Simulation summary

- Sc3Pd2Ga3 (P-62m): r2SCAN volume 18.1 Å³/atom
- Sc2RuSn (P4/mmm): r2SCAN volume 19.7 Å³/atom
- NaTl2TiBr6 (P-1): r2SCAN+U+rVV10 volume 30.1 Å³/atom
- Tb2Ru3Si5 (Ibam): r2SCAN volume 16.2 Å³/atom
- Gd3CoGe2 (Pnma): r2SCAN volume 22.9 Å³/atom
- CaNi12 (I4/mmm): r2SCAN volume 11.9 Å³/atom
- C10H6Cl2N2S2 (P-1): r2SCAN+rVV10 volume 12.2 Å³/atom; vs lab value: volume = 12.72 Å³/atom (153 K, diffraction)
- MnFeGa (P6_3/mmc): r2SCAN volume 13.2 Å³/atom
- CaBiGa2O6 (R3): r2SCAN volume 11.6 Å³/atom
- Ca2LaPd (Pnma): r2SCAN volume 32.2 Å³/atom
- Na3LiTeO5 (P-1): r2SCAN volume 11.7 Å³/atom
- La2Th2O7 (P-4m2): r2SCAN volume 16.4 Å³/atom
- MnCo2GaC (P4/mmm): r2SCAN volume 11.1 Å³/atom
- Sc2Mg3Ag3 (R3m): r2SCAN volume 19.6 Å³/atom
- Co2PdRhO6 (R3): r2SCAN+U volume 10.0 Å³/atom
- Y2Zn6In (P-3m1): r2SCAN volume 18.6 Å³/atom